Calculated properties

When Os in P63/mmc is calculated with r²SCAN+D3, the isotropic shear modulus is 288 GPa, the isotropic Young's modulus is 710 GPa, the isotropic Poisson's ratio is 0.231, the elastic constant C11 is 808 GPa, the elastic constant C12 is 245 GPa and the elastic constant C13 is 238 GPa. Measurements on it find a shear modulus of 275.2 GPa (single crystal, Hill average of measured single-crystal constants), a Young's modulus of 675.2 GPa (single crystal, Hill average of measured single-crystal constants), a Poisson's ratio of 0.25 (hcp), a C11 of 749.5 GPa (single crystal, 300 K), a C12 of 229.9 GPa (single crystal, 300 K) and a C13 of 217.8 GPa (single crystal, 300 K).

When hexagonal Sc₅Sn₃ in P6₃/mcm, hexagonal is calculated with optB88-vdW, the lattice constant a is 8.410 Å and the lattice constant c is 6.073 Å. As measured, Sc5Sn3 (P63/mcm) has a = 8.35, c = 6.055 Å (diffraction).